Calculated properties

Formula & Symmetry & Case & Theory & Remark & Result & experiment \\
\hline
Sc3NCl3 & I4132 & - & r2SCAN, from the Fermi surface & - & direction-averaged plasma frequency 2.06 eV & - \\
N2TiZn & I-42d & (112) slab & r2SCAN meta-GGA & - & surface energy per unit area 2.01 J/m^2 & - \\
B4CrNd & Cmmm & - & HSE06 hybrid DFT & 4f levels left out & computed electronic band gap 0.00 eV & - \\
Al2BeP4Sn & I-4 & - & HSE06 hybrid DFT & - & computed direct band gap 2.16 eV; computed band-gap energy (incl. SOC) 1.88 eV & - \\
Ba3HfO9Ti2 & P-3m1 & - & r2SCAN meta-GGA & without LO-TO splitting & top zone-centre optical mode 778 cm⁻¹ & - \\
O6Sc2W & P42/mnm & - & r2SCAN+U & - & rigidity modulus 95 GPa; Young's modulus (Y) 246 GPa & - \\
CuNaO2 & P21/c & - & Boltzmann equation in r2SCAN+U & - & relative contribution of phonon coherences to the lattice thermal conductivity at 300 K (BTE, r2SCAN+U) 4.73 %; lattice thermal conductivity anisotropy κ_max/κ_min at 300 K (r2SCAN+U) 2; smallest principal value of the r2SCAN+U lattice thermal conductivity tensor at 300 K 4.73 W/(m K); mean relative phonon linewidth at 300 K (r2SCAN+U) 1.5 %; average lattice thermal conductivity at 300 K from the Boltzmann transport equation with r2SCAN+U 6.67 W/(m K) & - \\
CaRuIr & Imma & - & r2SCAN meta-GGA & - & bulk modulus B_0 152 GPa & - \\
CuS2Sc & P3m1 & - & r2SCANh & - & computed electronic band gap 1.77 eV & band gap = 2.05 eV (powder, diffuse reflection spectroscopy) \\
Br2CdCl2K2 & Ama2 & - & HSE06 hybrid DFT & - & computed electronic band gap 4.96 eV & - \\
Na2PbSn4Zn & P1 & - & r2SCAN meta-GGA & - & bulk modulus B_0 36 GPa & - \\
YAg3OIBr3 & P4/nmm & - & r2SCAN meta-GGA & - & magnetic moment per atom 0.00 μB per atom & - \\
Cr3FeO6 & R3 & (10-14) slab & r2SCAN+U & may be polar & surface energy per unit area 1.95 J/m^2 & - \\
Nb2ON2F & Fmmm & - & r2SCAN meta-GGA & - & lowest of the three principal plasma energies 0.74 eV; second-largest principal plasma energy ħω_p as a fraction of the largest 0.20; solar absorption efficiency of a flat surface 70 %; daylight transmittance at a film thickness of 10 nm 79 %; plasmonic FOM (−Re ε/Im ε) at 633 nm 0.00; R(633 nm) 18 % & - \\
zinc blende BSb & - & - & HSE06, on the structure from r2SCAN+rVV10, of the electrons alone, at long wavelengths & - & optical birefringence from the HSE06 hybrid functional 0.000; n_HSE06 3.194 & - \\
AlCu2In3 & P-4m2 & - & r2SCAN meta-GGA & - & magnetic moment per atom 0.00 μB per atom & - \\